We ran r2SCAN+rVV10 on Sn in P6/mmm and found that its magnetic moment is 0.0 Bohr magnetons per atom.
In the lab, Mg3SbN (Pm-3m) shows a smallest direct gap of 1.3 eV (film, 295 K, optical absorption onset). When Mg3SbN in #221 is calculated with HSE, the calculated band gap E_g is 1.4 eV.
When TiAl2InO6 in #155 is calculated with PET-MAD, harmonic, on a structure that the potential relaxed and DFT didn't, the frequency of the softest zone-centre optic mode with a machine-learning interatomic potential (negative when imaginary) is 23 cm⁻¹, the MLIP highest zone-center phonon frequency without the non-analytical correction is 812 cm⁻¹, the lowest vibrational wavenumber among modes that double the unit cell (machine-learned force field, negative when imaginary) is 15 cm⁻¹, the MLIP minimum phonon frequency ω_min (negative if imaginary, otherwise 0) is 0 cm⁻¹, the maximum phonon frequency (machine-learning potential) is 823 cm⁻¹ and the mean phonon frequency ⟨ω⟩ (MLIP) is 415 cm⁻¹.
When AuPd2Ni in #123 is calculated with GGA-PBEsol, the bulk modulus is 198 GPa.
When Fe3CoRuAl5 in Pm is calculated with r²SCAN, the density ρ is 6.07 g/cm3, the cohesive energy per atom is 4.67 eV/atom and the N(E_F) is 0.395 per eV per atom.
When Bi2WO7 in P2 is calculated with r2SCAN+rVV10, the magnetic moment is 0.0 Bohr magnetons per atom.
When Mo5S12 in #5 (nonmagnetic calculation) is calculated with rev-vdW-DF2, the atomic volume is 30 A^3/atom.
When CuNi2Si2 in #63 is calculated with r²SCAN, the atomic volume is 12 A^3/atom.
When IrYLaO5 in #12 is calculated with r²SCAN, the atomic volume is 15 A^3/atom.
We ran r2SCAN+rVV10 on VLaS4 in #125 and found that its magnetic moment is 0.0 Bohr magnetons per atom.
We ran r2SCAN+rVV10 on Ti2ZnGeS6 in #31 (nonmagnetic calculation) and found that its ΔE_f is -1.1 eV/atom.
When Ta2TiMgN4 in #51 is calculated with r2SCAN with spin-orbit coupling, the E_inv (r2SCAN, negative for inverted bands) is -1.02 eV.
When Hf6AlP2 in P-62m is calculated with r2SCAN+rVV10, the magnetic moment is 0.0 Bohr magnetons per atom.
When FeTcTh2 in #38 is calculated with r²SCAN, the atomic volume is 23 A^3/atom.
When AlGaSbSe in #164 (orbitals: Al Ga Sb Se) is calculated with r2SCAN+rVV10, the isolated-layer ionization energy IE (work function if metallic) is 4.07 eV, the ΔE_vac across an isolated layer is 0.00 eV, the calculated band gap shift of the free-standing single layer relative to the bulk is 0.00 eV, the net magnetic moment per unit area of a freestanding monolayer is 0 μB per nm² and the energy cost of exfoliation per unit area (ΔE_exf) is 15.2 meV/Å^2.
We ran r²SCAN on Ga2Ru3MnMoTi in #67 and found that its bulk modulus is 209 GPa.
When B4 MgS is calculated with r2SCAN+rVV10, the calculated direct band gap is 4.12 eV.
When ZnBe3P2N6 in P1 is calculated with DD-RSH-CAM with spin-orbit coupling, the calculated excess of the smallest direct bandgap over the fundamental bandgap at the DD-RSH-CAM level is 0.42 eV.
We ran r²SCAN on zinc-blende SnC in F-43m and found that its magnetic moment is 0.0 Bohr magnetons per atom.
When GaSi5 in #166 is calculated with r²SCAN, the density ρ is 2.89 g/cm3, the energy above the convex hull of competing phases is 22 meV per atom, the cohesive energy per atom is 4.34 eV/atom and the N(E_F) is 0.04 per eV per atom.
We ran r2SCAN+U on Cu5O4 in #2 and found that its bulk modulus is 115 GPa.
When Al2FeMn in #119 is calculated with r²SCAN, the ΔE_f is -0.3 eV/atom.
We ran r2SCAN+rVV10 on Sb2Po2Te in #164 and found that its density ρ is 7.58 g/cm3, its energy above the convex hull of competing phases is 8 meV per atom, its cohesive energy per atom is 2.66 eV/atom and its N(E_F) is 0.00 per eV per atom.
When the (010) CuLuO3 surface in #19 is calculated with r2SCAN+U, the surface energy is 1.0 J m⁻².